Calculations on Sr3BiO (Pm-3m) with vdW-DF3-opt2 yield a density of states within about 0.2 eV of the Fermi level of 0.565 states/eV per atom.
Calculations on rhombohedral La6FeRuBi2 (R3m, No. 160) with MS-B86bl (remark: doubtful: the cell and its end members may not have kept one structure) yield an energy of mixing from La3FeBi and La3RuBi in the R3m structure of -1.631 meV/atom.
Calculations on orthorhombic InSb (Cmcm, No. 63) (biaxial ε∥ = +1.2%, (010) plane) with DFT-PBEsol (remark: doubtful: it relaxed to a cell whose proportions differ from the given one's by over 8%) yield a volume of 27.5 Å³ per atom. Experiment gives unstrained InSb (F-43m) a volume of 33.85 Å³/atom (diffraction).
With DFT-PBEsol, we obtain for trigonal ScAlPAs (P3m1, No. 156) a bulk modulus of 68 GPa.
Calculations on CaAuO2 (C2/m) (on the lattice of SrAuO2) with DFT-r2SCAN yield a mean distance to the nearest neighbour of 2.182 Å and a mean distance from the Ca site to its 6 nearest neighbours of 2.577 Å.
With DFT-r2SCAN, we obtain for hexagonal Y3CuAl3Ge2 (P-62m, No. 189) a volume of 19.6 Å³ per atom.
Calculations on monoclinic LiAuP2 (Cm, No. 8) with DFT-r2SCAN yield an energy of formation of -0.39 eV per atom.
Calculations on orthorhombic InGa3PSb3 (Pmm2, No. 25) with DFT-HSE06 yield a lowest optical phonon at the zone centre (negative if imaginary) of 41.87 cm⁻¹.
Calculations on KNa2P (Pmmn) (+0.75% biaxial strain in the (001) plane) with DFT-PBEsol yield a lowest optical phonon at the zone centre (negative if imaginary) of 48.46 cm⁻¹.
Calculations on rhombohedral Ag2TeCl6 (R-3, No. 148) with rVV10 yield a lowest optical phonon at the zone centre (negative if imaginary) of 20.70 cm⁻¹.
With DFT-HSE06, we obtain for SrGa2O4 (Fd-3m) (on the lattice of SrSc2O4) a calculated smallest direct gap of 3.190 eV.
Calculations on ScHf3Ta2 (P-62m) with DFT-PBEsol (remark: without LO-TO splitting) yield a top optical phonon of 201 cm⁻¹.
Calculations on cubic BP (+2% strain applied along the [110] axis) with BLYP yield an energy relative to the unstrained cell of 5.208 meV/atom and a uniaxial stress, positive in tension of 6.764 GPa.
Calculations on monoclinic Zr4CO (P2/m, No. 10) with WC yield a density of states within about 0.2 eV of the Fermi level of 0.975 states/eV per atom.
With DFT-PBEsol, we obtain for monoclinic Au4AgIn (C2/m, No. 12) (+1.6% [001] uniaxial strain, lateral dimensions fixed) a calculated band gap of 0.00 eV.
With BEEF-vdW, we obtain for trigonal Cd3ZnS3Te (P3m1, No. 156) an elastic constant C44 of 11.96 GPa, a Poisson's ratio (Hill average) of 0.355, a longitudinal speed of sound in a polycrystal of 3.700 km/s, a transverse speed of sound in a polycrystal of 1.753 km/s and an elastic Debye temperature of 194.6 K.
With MACE-MPA-0 (machine-learned potential), we obtain for Hf4NiGe (I422) an elastic constant C44 of 59.42 GPa, a Poisson's ratio (Hill average) of 0.331, a longitudinal speed of sound in a polycrystal of 4.071 km/s, a transverse speed of sound in a polycrystal of 2.048 km/s and an elastic Debye temperature of 256.9 K.
With PBEsol+D3(BJ), we obtain for AlSb (F-43m) (+2% uniaxial strain along [110]) (remark: without LO-TO splitting) a top optical phonon of 329 cm⁻¹. In the lab, unstrained AlSb (F-43m) shows a highest zone-centre phonon of 319 cm⁻¹ (infrared reststrahlen reflectivity).
With DFT (LDA), we obtain for tetragonal Ta3Cr2 (I4/mmm, No. 139) (at the lattice parameters of Ta3Mo2) a density of states within about 0.2 eV of the Fermi level of 1.250 states/eV per atom.
With DFT-PBEsol, we obtain for fluorite-type Al2Cu (remark: without LO-TO splitting) a top optical phonon of 287 cm⁻¹.
With DFT-HSE06, we obtain for ScPtPdIn (F-43m) a lowest optical phonon at the zone centre (negative if imaginary) of 79.03 cm⁻¹.
With DFT-HSE06, we obtain for hexagonal Nb3Co2In3 (P-62m, No. 189) a lowest optical phonon at the zone centre (negative if imaginary) of -514.9 cm⁻¹.
With DFT (LDA), we obtain for tetragonal MgZn2S2Se (I-4m2, No. 119) an energy of formation of -1.05 eV per atom.
With r2SCAN+D3(BJ), we obtain for CO2 (P42/mnm) (at 6 GPa) a calculated band gap of 7.30 eV.